How well do first-principles methods describe C8H20N6NiS2 (P-1)?

Volume. Calculations give 8.74 Å³/atom with r2SCAN+rVV10. Measurements give 9.28 Å³/atom (180 K, diffraction).